Calculated properties

zinc-blende Si0.5Ge0.5 by DFT-r2SCAN → shear modulus (VRH average) 62.97 GPa, polycrystalline Young's modulus (Hill) 151.4 GPa, relative energy E_rel (reference: P-3m1 structure) -3.77 meV atom⁻¹, Poisson's ratio from the Hill-averaged bulk and shear moduli 0.202, Vickers hardness HV from an empirical formula 9.508 GPa
MoNi in P4/mmm by r2SCAN+rVV10 → density of states within about 0.2 eV of the Fermi energy 1.052 states/eV per atom, ⟨vF⟩ 3.972 10⁵ m/s
AlSb, [110] axis strained uniaxially by +1.6% by PBE+D3(BJ) → energy relative to the unstrained structure 1.750 meV atom⁻¹, axial stress under uniaxial loading (tensile positive) 1.207 GPa
CdSnSi2O7 in C2 by DFT-PBEsol → harmonic mean of the directional hole effective masses 1.998 m_0
TaTi2Ni2Si3 in Pm by vdW-DF → E_form -0.28 eV/atom
WMo7Ir5Pt3 in Pm by MACE-MPA-0 (machine-learned potential) → volume 15.0 Å³ per atom
ordered NaCl0.8Br0.2 in R-3m, +2.4% biaxial strain in (0001), no Poisson relaxation by DFT (LDA) → harmonic mean of the directional hole effective masses 1.197 m_0, energy relative to the unstrained structure 5.161 meV atom⁻¹, average in-plane stress (tensile positive) 1.518 GPa
W4MoN5 in P-6m2, +2% biaxial strain in the (0001) plane by DFT-PBE → density of states within about 0.2 eV of the Fermi energy 0.563 states/eV per atom, energy relative to the unstrained structure 16.53 meV atom⁻¹, average in-plane stress (tensile positive) 12.29 GPa
antifluorite Li2Te, [001] axis strained uniaxially by +1.5% by PBEsol+D3(BJ) → energy relative to the unstrained structure 0.587 meV atom⁻¹, axial stress under uniaxial loading (tensile positive) 0.581 GPa
ordered Hf0.5Zr0.5O2 in I-4m2 by SevenNet-l3i5 (machine-learned potential) → volume 14.5 Å³ per atom
Au3Pd in Pm-3m, on the lattice of Au3Cu by DFT-r2SCAN → bulk modulus B0 205 GPa
TiNi3GeSi3 in Pm, biaxially strained by +4.5% in the (001) plane by DFT-PBE → largest Ge–ligand distance in the first coordination shell 2.965 Å, lattice strain perpendicular to the (001) planes -5.918 %
TaGe in F-43m by PET-OMAD-S (machine-learned potential) → volume 24.1 Å³ per atom
hexagonal Co2Ge in P63/mmc by DFT-PBEsol → density of states within about 0.2 eV of the Fermi energy 1.114 states/eV per atom
PbTiO3 in Amm2 by DFT-PBEsol → average electronic part of the relative permittivity 7.098, isotropically averaged refractive index n(λ → ∞) 2.664; vs observed: PbTiO3 (P4mm): electronic permittivity = 6.25; PbTiO3 (tetragonal, P4mm): refractive index = 2.75 (at 589 nm)
FeCoTe2 in Imm2 by PET-OMat-S (machine-learned potential) → volume 18.1 Å³ per atom
2H-WSSe in P63mc by DFT (LDA) → calculated energy gap 0.78 eV; vs observed: WSSe (P3m1): optical gap = 1.9 eV (film, 1 layer, 0 K, photoluminescence)
Sc5InN6 in P2/m by DFT-r2SCAN → conduction-band effective mass 0.32 m_0
Al4PAs3 in Pmm2 by GFN1-xTB (tight binding) → shear modulus (VRH average) 30.49 GPa, polycrystalline Young's modulus (Hill) 79.58 GPa, Poisson's ratio from the Hill-averaged bulk and shear moduli 0.305, Vickers hardness HV from an empirical formula 4.603 GPa, polycrystalline longitudinal sound velocity 5.571 km/s, aggregate shear-wave velocity VS 2.950 km/s
Sc3P2 in P4/m, biaxially strained by -1.5% in the (001) plane by DFT-PBE → a 9.957 Å, lattice constant c 3.805 Å, volumetric mass density 3.466 g/cm³, average nearest-neighbour interatomic distance 2.597 Å, shortest Sc nearest-neighbour distance 2.540 Å, largest Sc–ligand distance in the first coordination shell 3.031 Å
ordered W0.25Mo0.75 in P4/mmm by DFT-PBEsol → density of states within about 0.2 eV of the Fermi energy 0.545 states/eV per atom, Drude plasma energy ħω_p averaged over directions 7.922 eV, basal-plane Drude plasma energy ħω_p 7.985 eV, Drude ħω_p (c-axis component) 7.795 eV, orientation-averaged ρλ product 6.677 10⁻¹⁶ Ω m², ρ0λ within the basal plane 6.595 10⁻¹⁶ Ω m²
ordered W0.5Mo0.5S2, isolated sheet, in-plane uniaxial ε = +0.5%, ⊥ shortest lattice translation by DFT-PBEsol → energy relative to the unstrained structure 0.268 meV atom⁻¹, 2D uniaxial stress σ (positive in tension) 0.682 N/m
Cd3Cu2MgO6 in P4mm by rVV10 → volumetric mass density 5.732 g/cm³, average nearest-neighbour interatomic distance 2.117 Å, a 4.067 Å, lattice constant c 10.24 Å, average Cu-site bond length (4 nearest neighbors) 2.043 Å
Hf2Zr2C3N in R-3m by DFT-r2SCAN → density of states within about 0.2 eV of the Fermi energy 0.158 states/eV per atom